CsNa2BO3 (Pmmn) | r²SCAN | field gradient Vzz (Cs): -14.6 ×10²¹ V/m² | field gradient's asymmetry (Cs): 0.05 | quadrupole coupling size (Cs): 1.21 MHz | highest NQR line (Cs): 0.259 MHz | field gradient Vzz (Na): 0.72 ×10²¹ V/m² | field gradient's asymmetry (Na): 0.76
Ba8SrPt4 (C2/m) | r²SCAN | elastic constant (C46): 1.3 GPa
V5Ge3 (I4/mcm) | r²SCAN | shear modulus: 113 GPa | Young's modulus: 269 GPa | Poisson ratio: 0.19 | density: 7.09 g/cm³ | hydrostatic bulk modulus: 143 GPa | universal anisotropy index: 0.13
YIn3Np2Te6 (C2/m) | r²SCAN+rVV10 | net moment: 0.00 μB per atom
Sc2HfCo3 (P4/mmm) | r²SCAN | plasma frequency: 4.53 eV | rms Fermi velocity: 5.91 ×10⁵ m/s | resistivity times mean free path: 14.6 ×10⁻¹⁶ Ω m² | lowest plasma frequency: 4.52 eV | highest plasma frequency: 4.53 eV | resistivity times mean free path along best axis: 14.2 ×10⁻¹⁶ Ω m²
Sc3Ir2Ga (P4/mmm) | r²SCAN | permittivity at 633 nm (ε1): -4.7 | permittivity at 633 nm (ε2): 19
Ti2NiPtAl2 (P-6m2) | r²SCAN | states at the Fermi level: 0.53 per eV per atom
BaSrPt2 (P-6m2) | r²SCAN | mean Bader charge (Ba): 1.19 e | mean Bader charge (Sr): 1.36 e | mean Bader charge (Pt): -1.27 e
Nd2CuO4 (Cmce) | r²SCAN | volume: 13.1 Å³ per atom [measured: Nd2CuO4 (I4/mmm): volume 13.57 Å³/atom (293 K, diffraction)]
Y4As3Te (P63/mmc) | r²SCAN+rVV10 | plasma frequency: 2.81 eV | rms Fermi velocity: 5.92 ×10⁵ m/s | resistivity times mean free path: 37.7 ×10⁻¹⁶ Ω m² | lowest plasma frequency: 1.18 eV | highest plasma frequency: 3.34 eV | resistivity times mean free path along best axis: 27.4 ×10⁻¹⁶ Ω m²
GaCrF6 (R-3) | r²SCAN+U | mean spins with what they induce (Cr): 3 μB
Mn2Pt9Cu (P4/mmm) | r²SCAN | mean Bader charge (Mn): 1.13 e | mean Bader charge (Pt): -0.31 e | mean Bader charge (Cu): 0.50 e
LaMg4In2 (P42/mnm) | r²SCAN | energy of formation: -0.31 eV per atom
LaY2AlO (P4/mmm) | r²SCAN | field gradient Vzz (Al): 0.73 ×10²¹ V/m² | field gradient's asymmetry (Al): 0.00 | quadrupole coupling size (Al): 2.59 MHz | highest NQR line (Al): 0.777 MHz | field gradient Vzz (O): -1.55 ×10²¹ V/m² | field gradient's asymmetry (O): 0.00
TaNbGaC (P63mc) | r²SCAN | nearest neighbours (Ta–C): 2.17 Å | nearest neighbours (Nb–C): 2.19 Å | nearest neighbours (Ta–Ga): 2.82 Å
HfCuAu2 (Pmmn) | r²SCAN | absorption of a small sphere in water (400 to 700 nm): 19 μm²/μm³ | absorption of a small sphere in water (700 to 1350 nm): 5.5 μm²/μm³